First-principles data

| Compound | Space group | Case | Theory | Volume [Å³ per atom] | experiment |
|---|---|---|---|---|---|
| MgPdF6 | R-3 | - | GGA-PBEsol | 12 | volume = 12.06 Å³/atom (diffraction) |
| wurtzite SiC | - | - | r²SCAN+rVV10 | 10 | volume = 10.34 Å³/atom (diffraction) |
| B6P | R-3m | - | GGA-PBEsol | 9 | - |
| CaC2 | I4/mmm | +2.4% biaxial strain in the (100) plane | optB88-vdW | 16 | unstrained CaC2 (P-1): volume = 16.32 Å³/atom (diffraction) |
| zinc-blende CdTe | F-43m | - | GGA-PBEsol | 34 | volume = 34.01 Å³/atom (diffraction) |
| lime (CaO) | - | -0.8% [111] uniaxial strain | PET-MAD-S 1.6+D3(BJ) (machine-learned potential) | 14 | unstrained CaO (Fm-3m): volume = 13.92 Å³/atom (300 K, diffraction) |
| In4SbP3 | P-43m | - | SCAN | 28 | - |
| delta′-NbN | P63/mmc | +1.2% biaxial strain in the (0001) plane | PET-MAD-S 1.6 (machine-learned potential) | 11 | unstrained NbN (P63/mmc): volume = 10.55 Å³/atom (diffraction) |